Q: What does HSE06+D3 give for BaOCl (C2/m)?
A: The mass per unit volume is 4.356 g/cm3, the mean distance to the closest neighbouring atom is 2.379 Å, the lattice parameter a is 6.999 Å, the b-axis length is 5.503 Å, the lattice constant c is 7.489 Å and the ∠(a, c) of the conventional cell is 93.81 degrees.

Q: What does r2SCAN meta-GGA give for TaCoNi (Imma)?
A: The mass per unit volume is 13.26 g/cm3, the mean distance to the closest neighbouring atom is 2.485 Å, the lattice parameter a is 4.677 Å, the b-axis length is 4.772 Å, the lattice constant c is 6.700 Å and the average nearest-neighbor distance around Co (CN = 6) is 2.372 Å.

In experiments on ZrO2 (P21/c), the density is 5.89 g/cm³ (monoclinic, 298 K) and a = 5.145, b = 5.208 Å (monoclinic (baddeleyite), on the paper's own axes).
Q: What does r2SCAN meta-GGA give for m-zirconium oxide?
A: The mass per unit volume is 5.770 g/cm3, the mean distance to the closest neighbouring atom is 2.089 Å, the lattice parameter a is 5.156 Å, the b-axis length is 5.229 Å, the lattice constant c is 5.332 Å and the ∠(a, c) of the conventional cell is 99.39 degrees.

Task: estimate the r2SCAN meta-GGA result for HfPtSi (Imm2).
Answer: mass per unit volume 13.51 g/cm3, mean distance to the closest neighbouring atom 2.552 Å, lattice parameter a 4.069 Å, b-axis length 6.727 Å, lattice constant c 7.213 Å and shortest interatomic distance involving Pt 2.392 Å

Q: What does HSE06 hybrid DFT give for K2Li4PSb (Pmm2)?
A: The mass per unit volume is 2.186 g/cm3, the mean distance to the closest neighbouring atom is 2.734 Å, the lattice parameter a is 4.522 Å, the b-axis length is 6.798 Å, the lattice constant c is 6.393 Å and the avg. NN distance at the P site (6 neighbors) is 2.567 Å.

Q: What does r2SCAN meta-GGA give for Ta2IrCo3 (R-3m)?
A: The mass per unit volume is 14.79 g/cm3, the mean distance to the closest neighbouring atom is 2.526 Å and the avg. NN distance at the Ta site (16 neighbors) is 2.901 Å.

Task: estimate the r2SCAN meta-GGA result for NiPd3Si8 (Pm-3m).
Answer: mass per unit volume 5.462 g/cm3, mean distance to the closest neighbouring atom 2.396 Å, lattice parameter a 5.680 Å, average nearest-neighbor distance around Ni (CN = 8) 2.364 Å and average nearest-neighbor distance around Pd (CN = 8) 2.493 Å

Q: What does HSE06 hybrid DFT give for Sr3PtO4 (I4/mmm)?
A: The mass per unit volume is 6.910 g/cm3, the mean distance to the closest neighbouring atom is 2.234 Å, the lattice parameter a is 6.123 Å, the lattice constant c is 6.691 Å and the average first-shell bond length around the Sr site is 2.655 Å.

Experimentally, SnO2 (tetragonal, P42/mnm) has a density of 7 g/cm³.
Q: What does r2SCAN meta-GGA give for SnO2 (stannic oxide) (Pbca)?
A: The mass per unit volume is 6.606 g/cm3, the mean distance to the closest neighbouring atom is 2.045 Å, the lattice parameter a is 5.482 Å, the b-axis length is 9.632 Å, the lattice constant c is 5.739 Å and the avg. NN distance at the Sn site (6 neighbors) is 2.064 Å.

Q: What does r2SCAN meta-GGA give for TaTi2N3 (R32)?
A: The mass per unit volume is 8.761 g/cm3, the mean distance to the closest neighbouring atom is 2.165 Å, the lattice parameter a is 5.037 Å, the lattice constant c is 8.249 Å and the avg. NN distance at the Ti site (6 neighbors) is 2.172 Å.

Task: estimate the r2SCAN meta-GGA result for KAcPb2Se4 (I4/mmm).
Answer: mass per unit volume 6.623 g/cm3, mean distance to the closest neighbouring atom 3.118 Å, lattice parameter a 6.284 Å, lattice constant c 12.65 Å and avg. NN distance at the K site (6 neighbors) 3.178 Å

Task: estimate the r2SCAN meta-GGA result for La3Sb2Se (P-3m1).
Answer: mass per unit volume 6.202 g/cm3, mean distance to the closest neighbouring atom 3.191 Å, lattice parameter a 4.548 Å, lattice constant c 11.05 Å and avg. NN distance at the La site (6 neighbors) 3.208 Å

Task: estimate the rVV10 result for GeSnO (P3m1).
Answer: mass per unit volume 5.736 g/cm3, mean distance to the closest neighbouring atom 2.460 Å, lattice parameter a 3.220 Å, lattice constant c 6.686 Å and avg. NN distance at the Ge site (3 neighbors) 2.080 Å

Q: What does HSE06 hybrid DFT give for BePbZn2S4 (I-42m)?
A: The mass per unit volume is 4.692 g/cm3, the mean distance to the closest neighbouring atom is 2.270 Å, the lattice parameter a is 5.811 Å, the lattice constant c is 9.959 Å and the avg. NN distance at the Pb site (4 neighbors) is 2.808 Å.

Task: estimate the GGA-PBEsol result for CeLiGe (P6_3/mmc).
Answer: mass per unit volume 5.977 g/cm3, mean distance to the closest neighbouring atom 2.772 Å, lattice parameter a 4.495 Å, lattice constant c 6.978 Å and avg. NN distance at the Li site (3 neighbors) 2.595 Å

Task: estimate the HSE06+D3 result for TaTe2H (R3m).
Answer: mass per unit volume 9.037 g/cm3, mean distance to the closest neighbouring atom 2.432 Å, lattice parameter a 3.561 Å, lattice constant c 21.94 Å and avg. NN distance at the Te site (6 neighbors) 2.810 Å

Task: estimate the r2SCAN meta-GGA result for Ca2HgO3 (R-3m).
Answer: mass per unit volume 5.671 g/cm3, mean distance to the closest neighbouring atom 2.179 Å, lattice parameter a 3.501 Å, lattice constant c 27.20 Å and avg. NN distance at the Ca site (6 neighbors) 2.391 Å

Q: What does GGA-PBEsol give for Mo2GeSn (R-3m)?
A: The mass per unit volume is 7.405 g/cm3, the mean distance to the closest neighbouring atom is 2.498 Å, the lattice parameter a is 4.241 Å, the lattice constant c is 33.10 Å and the avg. NN distance at the Mo site (4 neighbors) is 2.577 Å.

Q: What does GGA-PBEsol give for HfTi2PtS8 (C2/m)?
A: The mass per unit volume is 5.168 g/cm3, the mean distance to the closest neighbouring atom is 2.417 Å, the lattice parameter a is 11.87 Å, the b-axis length is 6.843 Å, the lattice constant c is 6.934 Å and the ∠(a, c) of the conventional cell is 124.1 degrees.

Task: estimate the r2SCAN meta-GGA result for MgLa2Al (P4/mmm).
Answer: mass per unit volume 4.613 g/cm3, mean distance to the closest neighbouring atom 3.337 Å, lattice parameter a 3.849 Å, lattice constant c 7.996 Å and avg. NN distance at the La site (13 neighbors) 3.549 Å

Q: What does r2SCAN meta-GGA give for SrCaLa4In2N2 (I4/mmm)?
A: The mass per unit volume is 5.808 g/cm3, the mean distance to the closest neighbouring atom is 2.757 Å, the lattice parameter a is 7.259 Å, the lattice constant c is 10.21 Å, the average nearest-neighbor distance around Sr (CN = 2) is 2.626 Å and the average nearest-neighbor distance around Ca (CN = 2) is 2.479 Å.

Task: estimate the GGA-PBEsol result for MoSe3 (molybdenum triselenide) (Imma).
Answer: mass per unit volume 6.260 g/cm3, mean distance to the closest neighbouring atom 2.467 Å, lattice parameter a 7.053 Å, b-axis length 8.610 Å, lattice constant c 5.816 Å and average first-shell bond length around the Se site 2.469 Å

Task: estimate the r2SCAN meta-GGA result for Sn2PbSiO8 (C2/m).
Answer: mass per unit volume 7.378 g/cm3, mean distance to the closest neighbouring atom 1.906 Å, lattice parameter a 9.106 Å, b-axis length 6.270 Å, lattice constant c 4.736 Å and ∠(a, c) of the conventional cell 90.47 degrees

Q: What does r2SCAN meta-GGA give for YTi2AlC (P4/mmm)?
A: The mass per unit volume is 4.306 g/cm3, the mean distance to the closest neighbouring atom is 2.358 Å, the lattice parameter a is 4.271 Å, the lattice constant c is 4.728 Å, the average nearest-neighbor distance around Y (CN = 2) is 2.364 Å and the average nearest-neighbor distance around Ti (CN = 2) is 2.135 Å.